Crystal & Space group & Case & experiment & Functional & Remark & Result \\
\hline
Ag$_2$S$_3$Si & P2$_1$/c & - & - & r2SCAN meta-GGA & - & minimum anti-site pair energy 2.50 eV \\
N$_3$Y$_4$ (01$\bar{1}$8) & R$\bar{3}$m & - & - & r2SCAN+D4 & - & E$_{vac}$ − E$_F$ 2.36 eV \\
Mo$_3$NPdPt (1 1 0) & P2$_1$3 & - & - & r2SCAN meta-GGA & - & surface energy 2.70 J m⁻² \\
Mo$_3$N$_2$ & R$\bar{3}$m & - & - & r2SCAN meta-GGA & - & ρ$_{calc}$ 9.36 g/cm³; decomposition energy ΔE$_d$ (compound minus competing phases) 13 meV per atom; cohesive energy 5.71 eV/atom; electronic density of states at the Fermi level N(E$_F$) 0.51 per eV per atom \\
BaCuScTe$_3$ & Cmcm & - & - & QSGW with the vertex & - & QP energy gap at the vertex-corrected QSGW level 1.18 eV; smallest direct gap in vertex-corrected quasiparticle self-consistent GW 1.51 eV \\
Pd7Cd4Ga6 & Im-3m & (111) surface & - & RPBE & on the Pd6Cd4Ga3 side of (111), next to Cd, Ga and Pd & dissociative chemisorption energy of N$_2$ with fragments on neighbouring sites at the RPBE level 2.19 eV \\
Ga7AlRh8F48 & R-3 & - & - & r2SCAN0 & - & cell volume per atom 11.5 A^3/atom \\
Sn4SI6 & C2/m & - & Sn4SI6 (monoclinic): density = 5.31 g/cm³ (directly measured density) & r2SCAN+rVV10 & - & ρ$_{calc}$ 5.34 g/cm³; decomposition energy ΔE$_d$ (compound minus competing phases) 4 meV per atom; cohesive energy 2.86 eV/atom \\
CaO$_4$Sr$_3$ (2 1 0) & Pm$\bar{3}$m & - & - & r2SCAN meta-GGA & - & surface energy 0.98 J m⁻² \\
Ca$_2$Ga$_2$S$_3$Se$_2$ (0 0 1) & P1 & - & - & r2SCAN meta-GGA & - & surface energy 0.37 J m⁻² \\
InP (1 1 0) & - & - & - & band alignment (HSE06, as a correction to r2SCAN+rVV10) & - & HSE06 driving force for photocatalytic H₂ evolution at pH 7 0.06 eV; HSE06 driving force for water oxidation at pH 7 0.30 eV; lesser of the H₂ and O₂ evolution margins in neutral water at the lowest-energy facet with the HSE06 hybrid functional 0.06 eV \\
BrPbS & C2/m & - & - & r2SCAN+rVV10 & with spin-orbit coupling & decomposition energy ΔE$_d$ (compound minus competing phases) 31 meV per atom \\
Rh4AlGe3 & R3 & (11-20) surface & - & r2SCAN meta-GGA & - & surface energy 1.44 J m⁻² \\
Hf2Ti2C3 & C2/m & - & - & r2SCAN meta-GGA & - & ρ$_{calc}$ 8.91 g/cm³; decomposition energy ΔE$_d$ (compound minus competing phases) 13 meV per atom; cohesive energy 7.38 eV/atom; electronic density of states at the Fermi level N(E$_F$) 0.34 per eV per atom \\
Ba$_2$BiInSe$_5$ (0 2 1) & Cmc2$_1$ & - & - & r2SCAN+rVV10 & perhaps lowered by a distortion & surface energy 0.62 J m⁻² \\
LiMnW2O8 & C2/c & - & - & r2SCAN+U & - & ΔE$_f$ -2.22 eV/atom \\
HoIr & Pm$\bar{3}$m & - & volume = 19.36 Å³/atom (diffraction) & revTPSS & - & cell volume per atom 19.1 A^3/atom \\
CuGaGeTe$_4$ (1 0 1) & I$\bar{4}$ & - & - & r2SCAN+rVV10 & - & surface energy 0.54 J m⁻² \\
Ga$_6$O$_{12}$SeSr$_4$ & I$\bar{4}$3m & - & - & r2SCAN meta-GGA & - & cell volume per atom 18.9 A^3/atom \\
MgO$_7$S$_2$ & P$\bar{1}$ & - & - & r2SCAN meta-GGA & - & particle elongation (Gibbs–Wulff construction) 1.38; flatness of the equilibrium crystal shape 1.29; surface area fraction of the dominant form on the equilibrium crystal shape 37 %; mean surface energy of the equilibrium morphology 0.35 J m⁻²; E$_{form}$ (5 nm NP) -1.751 eV/atom; sphericity of the equilibrium crystal shape 0.837 \\
CaGaN & P4/nmm & elements: metals & - & r2SCAN meta-GGA & - & minimum anti-site pair energy 2.94 eV \\
HfNi12Ga3 & Im-3m & (111) surface & - & r2SCAN meta-GGA & - & surface energy 1.97 J m⁻² \\
Ca4PdO6 & R-3c & - & - & r2SCAN meta-GGA & - & magnetic moment per atom 0.00 Bohr magnetons per atom \\
Zr7Pt10 & Cmce & interstitial Ne & - & r2SCAN meta-GGA & - & Ne binding energy (one added atom) -4.39 eV; relaxation volume of one Ne interstitial 16.4 Å^3; ΔM$_{tot}$ of the cell on adding one Ne atom 0.00 Bohr magnetons \\